## MnCdNi2 [I4/mmm], in the unit cell of MnCdAl2
HSE12s results
computed band gap: 0.0 eV

## A15 Zr3Au [Pm-3n], -2% biaxial strain in the (110) plane
DFT-PBEsol results
mean atomic volume: 20 A^3/atom
observed: unstrained Zr3Au (Pm-3n): volume = 20.64 Å³/atom (diffraction)

## Sn3S4Se2, free-standing 2D crystal, in-plane strain: +0.75%, biaxial
DFT-r2SCAN results
average nearest-neighbor distance: 2.606 Å
thickness excluding van der Waals radii: 3.221 Å
minimum first-shell coordination distance d_min of Sn: 2.567 Å
distance from Sn to its farthest first-shell neighbor: 2.711 Å

## Mg3Pt2Cd2 [R-3m], in the unit cell of Mg3Pt2In2
DFT-HSE06 results
electronic density of states near the Fermi level (within about 0.2 eV): 0.310 states/eV per atom
Hill-averaged shear modulus GH: 19.53 GPa
E_VRH: 54.38 GPa
C11: 136.4 GPa
C12: 108.4 GPa
C13: 47.73 GPa

## SrCaHf2O6 [P4/mmm]
MS2 results
formation energy from the elements: -3.5 eV per atom

## Fe3Mn2Ni [C2/m], at 9 GPa
vdW-DF-C09 results
electronic density of states near the Fermi level (within about 0.2 eV): 1.054 states/eV per atom
spin polarization ratio near the Fermi energy: 2.94 %
largest atomic spin magnetic moment: 0.681 μ_B

## yttrium nickel borocarbide [I4/mmm]
DFT (LDA) results
electronic density of states near the Fermi level (within about 0.2 eV): 0.493 states/eV per atom

## CaZn [Pm-3m]
DFT-PBEsol results
mean atomic volume: 24 A^3/atom

## Ta2NbW5 [Cmmm]
DFT-PBEsol results
mean atomic volume: 16 A^3/atom

## ZnCuAl4O8 [F-43m], at 4 GPa
PBEsol+U results
electronic density of states near the Fermi level (within about 0.4 eV): 0.207 states/eV per atom
spin polarization ratio near the Fermi energy: -95.56 %
largest atomic spin magnetic moment: 0.550 μ_B

## Ba2Li4Sn2SeS5Te2 [Cm]
PET-OMat-S+D3(BJ) (machine-learned potential) results
formation energy from the elements: -1.2 eV per atom

## MnRh2Cd4 [P4/mmm]
BEEF-vdW results
mean atomic volume: 20 A^3/atom

## SrTi3O7 [P21/m], uniaxial strain ε = +2% along [100]
evGW0@r2SCAN results
computed band gap: 4.9 eV

## Li2Ba2AsBi [P-6m2]
DFT-HSE06 results
computed minimum direct band gap: 1.198 eV
reciprocal of the direction-averaged inverse hole effective mass: 0.248 m0

## SrMoO3 [Imma], +1.5% uniaxial strain along [001]
DFT-HSE06 results
remark: doubtful
electronic density of states near the Fermi level (within about 0.2 eV): 0.347 states/eV per atom
energy relative to the unstrained structure: 1.743 meV per atom
stress along the uniaxial loading direction (positive for tension): 2.989 GPa

## Nb5Ir4Pd [P4/mmm], uniaxial strain ε = +2% along [001]
WC results
electronic density of states near the Fermi level (within about 0.2 eV): 0.861 states/eV per atom